Simulation summary

With LAK, we obtain for La2YAl3O9 [Cmmm] (remark: doubtful: it includes the strain energy of another functional's geometry) a formation energy of -3.62 eV per atom.
Calculations on NaAsNBr [R3m] with r2SCAN yield a formation energy of -0.24 eV per atom.
Calculations on PbSrO3 [I4/mcm] with r2SCAN yield a formation energy of -1.93 eV per atom. Experimentally, PbSrO3 (Pnma) has a formation enthalpy of -949.4 kJ/mol (powder, 298.15 K, isoperibol solution calorimetry in 6M HCl).
Calculations on Ni3Pd [C2/m] with MACE-MPA-0 (machine-learned potential) yield a formation energy of 0.03 eV per atom.
Calculations on ReMoSe4 [P-6m2] with rev-vdW-DF2 yield a formation energy of -0.38 eV per atom.
With PBE, we obtain for Al3NiCoRu [P4mm] a formation energy of -0.65 eV per atom.
Calculations on Al2GaP3 [I-4m2] with PET-OMAD-S (machine-learned potential) yield a formation energy of -0.51 eV per atom.
With PBEsol, we obtain for BaSrTi2O6 [Fm-3m] a formation energy of -3.24 eV per atom.
With PBE, we obtain for CuNi8V4B2 [I-42m] a formation energy of 0.05 eV per atom.
With PBEsol, we obtain for TaNbP2 [Pmm2] a formation energy of -1.05 eV per atom.
Calculations on PtPdHf2GeSi [Pmm2] with PBEsol yield a formation energy of -0.97 eV per atom.
Calculations on NbTiSi2 [Pmm2] with TPSS (remark: doubtful: it includes the strain energy of another functional's geometry) yield a formation energy of -0.50 eV per atom.
With SCAN, we obtain for TiZr3S8 [Pmm2] (remark: doubtful: it includes the strain energy of another functional's geometry) a formation energy of -1.44 eV per atom.
Calculations on SnPb7S4Se4 [Cmmm] with r2SCAN yield a formation energy of -0.65 eV per atom.
Calculations on BeNaAs [F-43m] with PET-MAD-S 1.6 (machine-learned potential) yield a formation energy of -0.22 eV per atom.
Calculations on jacutingaite HgPt2Se3 with LDA yield a formation energy of -0.38 eV per atom.
With PBEsol, we obtain for RuWP2Cl2 [P-6m2] (remark: doubtful: it includes the strain energy of another functional's geometry) a formation energy of -0.11 eV per atom.
With PBEsol, we obtain for CuCsCl3 [P6_3/mmc] a formation energy of -1.16 eV per atom.
With PBE, we obtain for Ni8GeSi7 [Cm] (remark: doubtful: it includes the strain energy of another functional's geometry) a formation energy of -0.46 eV per atom.
Calculations on Al3Cu2Co [Fmm2] with PBE (remark: doubtful: it includes the strain energy of another functional's geometry) yield a formation energy of -0.10 eV per atom.
Calculations on TiNbPb2O6 [R3m] with PBEsol yield a formation energy of -2.27 eV per atom.
Calculations on Sn2CGe [P-4m2] with PBEsol+SOC (remark: doubtful: it includes the strain energy of another functional's geometry) yield a formation energy of 0.63 eV per atom.
With PBE, we obtain for Ba7Fe2Al2Si9 [Fmm2] a formation energy of -0.34 eV per atom.
Calculations on SiPb [P63/mmc] with PBE yield a formation energy of 0.58 eV per atom.